DFT results

compound, symmetry, measured, functional, remark, highest optical phonon frequency at Γ [cm-1]
ClInSb2Se4, C2/m, -, r2SCAN, without LO-TO splitting, 231
Mn3S6Sb2, Cmc21, -, r2SCAN+rVV10, without LO-TO splitting, 315
Cu3Nb2O8, P-1, "highest zone-centre phonon = 886 cm⁻¹ (powder, 295 K, Raman)", r2SCAN+U, without LO-TO splitting, 808
columbite MnNb2O6, -, -, PBEsol+U, without LO-TO splitting, 854
Al2B2Ba3F2O10Ti, Amm2, -, r2SCAN, without LO-TO splitting, 1320
O4PoTi, C2/c, -, r2SCANh, without LO-TO splitting, 702
BrF5Sr, P21/m, -, PBE0, without LO-TO splitting, 650
In3S4Se2Tl3, C2/m, -, r2SCAN, without LO-TO splitting, 268
Ag7HgO24Ta7Zr, R3, -, r2SCANh, without LO-TO splitting, 923
CdK2S2SeSnTe, Cm, -, r2SCANh, without LO-TO splitting, 340
HgO3Ti, R-3, -, r2SCANh, without LO-TO splitting, 682
Sr2Hf3O8, C2/m, -, r2SCAN0, without LO-TO splitting, 682
CsAlO2, P2/m, -, r2SCAN0, without LO-TO splitting, 947
Li5Al3B2Te10, P1, -, B3LYP, without LO-TO splitting, 661
P2STe2, R-3m, -, HSE06+D3, without LO-TO splitting, 360
Ca6GeO8, Fm-3m, -, r2SCANh, without LO-TO splitting, 551